Computed values

MACE-MPA-0 (machine-learned potential) predicts that 2H-MoTe2 (P63/mmc) (remark: doubtful: it includes the strain energy of another functional's geometry) has an E_form of -0.30 eV per atom. In the lab, MoTe2 (P21/m) shows a formation enthalpy of -84 kJ/mol (powder, 298.15 K, quoted from O'Hare and Hope).

PBEsol gives orthorhombic NbW2MoSi8 (Cmmm) an E_form of -0.52 eV per atom.

revPBE gives Co2PtPdNi8 (Pm) (remark: doubtful: it includes the strain energy of another functional's geometry) an E_form of 0.01 eV per atom.

LDA predicts that monoclinic ordered NiGe0.5Si0.5 (P21) has an E_form of -0.35 eV per atom.

rev-vdW-DF2 gives Bi2SbGaTe6 (Cm) an E_form of -0.17 eV per atom.

PET-OMat-S (machine-learned potential) predicts that tetragonal Ag2NiSn (P4/nmm) has an E_form of -0.03 eV per atom.

SevenNet-0 (machine-learned potential) gives a sheet of monoclinic ordered W0.5Mo0.5Te2 (Pm) (layer count 1) (remark: doubtful: it includes the strain energy of another functional's geometry) an E_form of -0.28 eV per atom.

PET-OMAD-S+D3(BJ) (machine-learned potential) gives kesterite Cu2ZnSnSe4 (I-4) an E_form of -0.30 eV per atom. Measurements on it find a formation enthalpy of -391.91 kJ/mol (298 K, calorimetry from elements).